orthorhombic Be2ZnSSe2 (Cmc2_1, No. 36) was studied in DFT-r2SCAN, where its E_form equals -0.97 eV atom⁻¹. Within SevenNet-l3i5+D3(BJ) (machine-learned potential), tetragonal carbon dioxide (P4_2/mnm, No. 136) (at 2 GPa) is found to have a lowest optical-branch frequency at the BZ center (negative for an imaginary mode) of 91.10 1/cm. monoclinic K3BP2 (C2/c, No. 15) was studied in DFT-PBEsol, where its directionally averaged hole effective mass (harmonic mean) equals 1.169 m_e, its isotropic shear modulus μ (Hill approximation) equals 8.32 GPa, its modulus of elasticity (Hill average) equals 21.93 GPa, its VRH Poisson's ratio equals 0.318 and its longitudinal wave speed cL in a polycrystal equals 4.083 km s⁻¹. Within HSE06+D3, Ga4SeS3 (C2/m) (C2/m order with 50% unlike pairs) is found to have a mass per unit volume of 4.125 g/cm3, an avg. NN distance rNN of 2.347 Å, a lattice constant a of 12.59 Å, a length of lattice vector b of 7.270 Å, a c-axis lattice parameter of 8.258 Å and a conventional unit cell angle β of 104.7 °. MgGa2HfO6 (R3) was studied in DD-r²SCANH, where its computed minimum direct band gap equals 6.559 eV. Within r²SCAN+rVV10, trigonal ZrPt2S4Se2 (P3m1, No. 156) is found to have a volume per atom of 20.9 Å³ per atom. Within DFT-r2SCAN, a 2D slab of ScAlCl6 (+1.5% biaxial strain in its plane) is found to have an energy relative to the unstrained structure of 1.926 meV per atom and a mean normal membrane stress (tension positive) of 0.637 N/m. tetragonal Nb3Cu5 (P4/mmm, No. 123) was studied in SevenNet-l3i5 (machine-learned potential) (remark: doubtful: it relaxed to a cell whose proportions differ from the given one's by over 8%), where its isotropic shear modulus μ (Hill approximation) equals 45.01 GPa, its modulus of elasticity (Hill average) equals 123.5 GPa, its second-order elastic constant C11 equals 221.7 GPa, its second-order elastic constant C12 equals 114.7 GPa, its second-order elastic constant C13 equals 137.4 GPa and its second-order elastic constant C33 equals 225.0 GPa. Within DFT-r2SCAN, monoclinic Y4Si5Ge (C2/m, No. 12) (+1% uniaxial strain along [001], other dimensions held) is found to have an avg. NN distance rNN of 2.693 Å, a shortest Si–X distance (X in the first shell) of 2.408 Å and a maximum distance from Si to its first-shell neighbors of 3.030 Å. rhombohedral SrNiF6 (R-3, No. 148) was studied in DFT-PBEsol, where its volume per atom equals 13.5 Å³ per atom. As measured, SrNiF6 (R-3m) has a volume of 12.02 Å³/atom (diffraction). Within DFT-PBEsol, orthorhombic La2Sc2HfZrPt4 (C222, No. 21) is found to have a density of states N(E) averaged over approximately EF ± 0.2 eV of 0.791 states/eV per atom, an isotropic shear modulus μ (Hill approximation) of 29.21 GPa, a modulus of elasticity (Hill average) of 80.84 GPa, a VRH Poisson's ratio of 0.384, a longitudinal wave speed cL in a polycrystal of 3.836 km s⁻¹ and a transverse wave speed cT in a polycrystalline solid of 1.667 km s⁻¹. rhombohedral CdGa4Sb4Se (R3m, No. 160) (+1.6% biaxial strain in the (0001) plane, other dimensions held) was studied in GW (G0W0@r²SCAN), where its computed minimum direct band gap equals 0.788 eV. tetragonal CrPt7 (I4/mmm, No. 139) was studied in DFT-r2SCAN, where its E_form equals -0.18 eV atom⁻¹. rhombohedral KIn2TiCl6 (R3, No. 146) was studied in GAM, where its computed band gap equals 0.00 eV. orthorhombic La4Ir3Cu (Pmm2, No. 25) was studied in PET-OMat-S (machine-learned potential) (remark: without LO-TO splitting), where its highest Γ-point phonon frequency equals 161 1/cm. Within DFT-PBEsol, orthorhombic Zr2TiGe6 (C222, No. 21) is found to have a Debye temperature from elastic constants of 455.4 K. Within PET-OMat-S (machine-learned potential), rhombohedral NaRhSe2 (R-3m, No. 166) (remark: without LO-TO splitting) is found to have a highest Γ-point phonon frequency of 222 1/cm. Within r²SCAN+D3(BJ), monoclinic InSe (C2/m) is found to have a mass per unit volume of 5.993 g/cm3, an avg. NN distance rNN of 2.676 Å, a lattice constant a of 11.72 Å, a length of lattice vector b of 4.102 Å, a c-axis lattice parameter of 4.762 Å and a conventional unit cell angle β of 110.3 °. As measured, InSe (rhombohedral, R3m) has a density of 5.53 g/cm³. Heusler Ni2FeAl was studied in TM, where its E_form equals -0.32 eV atom⁻¹. Within SevenNet-0 (machine-learned potential), tetragonal Mn3PdNi4 (I4/mmm, No. 139) (remark: doubtful: it relaxed to a cell whose proportions differ from the given one's by over 8%; without LO-TO splitting) is found to have a highest Γ-point phonon frequency of 271 1/cm. Within DFT-HSE06, tetragonal CdPb4S5 (I4/mmm, No. 139) (-1% uniaxial strain along [100]) is found to have a computed band gap of 1.14 eV. Within DFT-HSE06, orthorhombic Hf2CoPd3Ge3 (Amm2, No. 38) is found to have a density of states N(E) averaged over approximately EF ± 0.2 eV of 0.438 states/eV per atom. Li8Ag (I4/mmm) was studied in DFT (LDA), where its density of states N(E) averaged over approximately EF ± 0.2 eV equals 0.467 states/eV per atom. stannite CuMn2InSe4 (+1% uniaxial strain along [110]) was studied in vdW-DF-C09, where its computed minimum direct band gap equals 0.897 eV.